Simulation summary

## Ta2Ge (101) surface [I4/mcm, tetragonal], film 8.0 angstroms in thickness
DFT (PBEsol) results
work function: 4.12 eV

## ScZrS [P4/nmm, tetragonal], neutral scandium-on-zirconium antisite defect, 24-atom host supercell, chemical potentials taken from the elemental phases
r2SCAN+SOC results
defect formation energy: -0.28 eV

## MoRh4Pt4 [I4/mmm, tetragonal], neutral rhodium-on-platinum antisite defect, 27-atom host supercell, chemical potentials taken from the elemental phases
DFT (PBEsol) results
defect formation energy: 0.04 eV

## Ti4Fe (110) surface [I4/m, tetragonal], film 15.0 angstroms in thickness
hybrid DFT (HSE06) results
calculated band gap: 0.00 eV

## Ir2Rh [I4/mmm], (100) surface, 5.4 Å film
DFT (r2SCAN) results
work function: 4.98 eV

## MgY2Au [P4/mmm]
AM05 results
density of states within about 0.2 eV of the Fermi level: 0.912 states/eV per atom
mean Fermi velocity: 3.107 10⁵ m/s

## Ni4GeSi3 (100) surface [Pmn2_1, orthorhombic], film 8.3 angstroms in thickness
hybrid DFT (HSE06) results
calculated band gap: 0.00 eV

## HfPdAs [P-62m], (10-10) surface, 23.0 Å film
DFT (PBEsol) results
density of states within about 0.2 eV of the Fermi level: 0.624 states/eV per atom

## CsFeMo2O8 [P-3, trigonal], neutral missing oxygen atom (4-fold site), 36 atoms per supercell
AM05 results
remark: not the ground state; doubtful
net spin moment of the cell: 15 μB

## Zr3Ti2Ag (101) surface [P4/mmm, tetragonal], film 11.9 angstroms in thickness
DFT (r2SCAN) results
mean distance to the nearest neighbour: 2.917 Å
distance between the film's outermost nuclei: 10.65 Å
shortest distance between two atoms: 2.795 Å

## HCrO2 [Cc, monoclinic], neutral oxygen interstitial, 32 atoms per supercell
DFT (PBEsol) results
remark: doubtful: it relaxed to a cell whose proportions differ from the given one's by over 8%
net spin moment of the cell: 0.000 μB
largest spin moment on one atom: 2.425 μB

## Rh3Sn (111) surface [Pm-3m, cubic], film 6.8 angstroms in thickness
PET-OMAD-S (machine-learned potential) results
surface energy: 1.55 J/m²

## YNi4ZnSn2 (11-20) surface [R-3m, rhombohedral], film 6.3 angstroms in thickness
hybrid DFT (HSE06) results
work function: 4.32 eV

## Hf2Ta2C3N [Pmmm, orthorhombic], neutral tantalum-on-hafnium antisite defect (next to 4 C and 2 N), 32-atom host supercell, chemical potentials taken from the elemental phases
DFT (PBEsol) results
defect formation energy: 1.14 eV

## ScHfSn, (100) slab, thickness ≈ 8 Å, indexed as {110} in the underlying tetragonal cell, Zr substituted for the outermost Sc
hybrid DFT (HSE06) results
calculated band gap: 0.00 eV

## Cr2B (100) surface [I4/mcm, tetragonal], film 7.6 angstroms in thickness
DFT (r2SCAN) results
remark: doubtful
mean distance to the nearest neighbour: 2.123 Å
distance between the film's outermost nuclei: 6.985 Å
shortest distance between two atoms: 2.093 Å

## Sn2Ge2Si3 [Cm], neutral Si vacancy (site 6 of 6), 42-atom cell, from the pure elements
DFT (r2SCAN) results
remark: doubtful: a label or description may not fit the structure that was computed
defect formation energy: 1.82 eV

## LiF2H [R-3m, rhombohedral], neutral missing fluorine atom, 32-atom host supercell, chemical potentials taken from the elemental phases
MS2 results
remark: doubtful: it includes the strain energy of another functional's geometry
defect formation energy: 5.90 eV

## Rb2GeCl4Br2 [I4/mmm, tetragonal], sulfur atom occupying a chlorine lattice site, 1-in-16 replacement
DFT-LDA results
substitution energy: 2.72 eV

## wurtzite CdTe [P6_3mc, hexagonal], tin atom occupying a cadmium lattice site, 1-in-18 replacement
TASK results
calculated widest gap near the Fermi level: 1.258 eV
calculated gap between filled and empty levels: 1.258 eV
expt.: CdTe (P63mc): band gap = 1.47 eV (film, UV-Vis absorption)

## Sc4As3Se [Cmmm, orthorhombic]
SG4 results
density of states within about 0.4 eV of the Fermi level: 0.273 states/eV per atom

## RuAuZn2 [P4/mmm], neutral Au-on-Ru antisite, 32-atom cell, from the pure elements
DFT (PBEsol) results
defect formation energy: -0.25 eV

## Ta4Mo [R-3m], (0001) surface, 14.1 Å film
PET-OMat-S (machine-learned potential) results
surface energy: 3.02 J/m²

## Ta2AgAl3 [P63/mmc], neutral Ag-on-Ta antisite, 36-atom cell
DFT (r2SCAN) results
mean outward shift of the defect site's first shell of neighbours: 0.036 Å
largest shift of a host atom: 0.080 Å

## Mg2LaAu4Zn (11-20) surface [R-3m, rhombohedral], film 11.3 angstroms in thickness
DFT (r2SCAN) results
work function: 3.86 eV

## D019 Fe3Ge (10-10) surface, film 13.1 angstroms in thickness
DFT (r2SCAN) results
remark: doubtful: it includes the strain energy of another functional's geometry
surface energy: 1.43 J/m²

## Au2AgIn2Sn [P-4m2, tetragonal], neutral tin-on-silver antisite defect, 24-atom host supercell, chemical potentials taken from the elemental phases
hybrid DFT (HSE06) results
remark: doubtful: it includes the strain energy of another functional's geometry
defect formation energy: -0.57 eV

## Sr2RhGa [R3m], (11-20) surface, 6.4 Å film
hybrid DFT (HSE06) results
calculated band gap: 0.00 eV

## Ti2Te3 [C2/m, monoclinic]
DFT (PBEsol) results
volume: 23.4 Å³ per atom

## HfZrMo2Si2 [Pmn21]
DFT (PBEsol) results
energy of formation: -0.76 eV per atom

## Y2PdAuAl4 [Amm2, orthorhombic]
PET-MAD-S 1.6 (machine-learned potential) results
energy of formation: -0.79 eV per atom

## TiCu5 [F-43m, cubic]
r2SCAN+rVV10 results
volume: 12.4 Å³ per atom